Calculated properties

- FeB-type MnB (Pnma, orthorhombic), (0 0 1) surface plane, d_slab = 6.1 Å: DFT-LDA calculated energy band gap 0.0 eV [measured: bulk MnB (Pnma): band gap 0 eV (a metal, no gap)]
- cubic CsPbBr3 (Pm-3m): r2SCAN+rVV10 calculated energy band gap 2.0 eV
- ordered InTe0.5Se0.5, film, in (110) orientation,, thickness ≈ 9 Å, indexed as {100} in the underlying cubic cell: DFT-LDA calculated energy band gap 0.0 eV
- Sr2CuO4 (I4/mmm, tetragonal), (0 0 1) surface plane, d_slab = 18.1 Å: PBE+D3(BJ) calculated energy band gap 0.0 eV
- Zn2SeTe (P3m1): DFT-LDA calculated energy band gap 0.4 eV [measured: ZnSe0.5Te0.5 (alloy, F-43m): band gap 2.12 eV]
- ZrO2 (Pca21), (100) surface, 5.3 Å film: r²SCAN (remark: doubtful: the cells may differ in a second way, such as a distortion that only some of them made, so their differences needn't come from the stated change) calculated energy band gap 4.2 eV [measured: bulk ZrO2 (phase not stated): band gap 5.6 eV]
- AgNiSn2 (P-3m1), (10-10) surface, 10.8 Å film: GGA-PBE calculated energy band gap 0.0 eV
- SnSeTe (P3m1, trigonal): DFT-LDA calculated energy band gap 0.0 eV
- ordered ZnS0.5Se0.5 (R3m, rhombohedral): GGA-PBE calculated energy band gap 1.5 eV
- stishovite (SiO2) (P42/mnm), (100) surface, 10.5 Å film: HSE06@PBE calculated energy band gap 6.7 eV [measured: bulk SiO2 (P42/mnm): optical gap 8.75 eV (single crystal, 290 K, optical absorption threshold)]
- ordered SnS0.5Se0.5 (Pmn2_1, orthorhombic), (1 0 0) surface plane, d_slab = 6.2 Å: HSE calculated energy band gap 1.2 eV
- nickeline (NiAs) (P63/mmc), (11-20) surface, 7.3 Å film: vdW-DF-cx calculated energy band gap 0.0 eV [measured: bulk NiAs (niccolite, P63/mmc): band gap 0 eV (metallic, no gap)]
- ordered PbS0.8Se0.2 (Immm, orthorhombic), (0 1 0) surface plane, d_slab = 5.9 Å: GGA-PBEsol calculated energy band gap 1.4 eV
- cubic AlAs: PBE0 calculated energy band gap 2.8 eV [measured: band gap 2.16 eV (approximate)]
- ZrSnO4 (I4_1/a, tetragonal): PBE0 calculated energy band gap 5.7 eV
- ScGa2Al3N6 (C2/m, monoclinic), (0 1 0) surface plane, d_slab = 13.4 Å: PBE0 calculated energy band gap 2.2 eV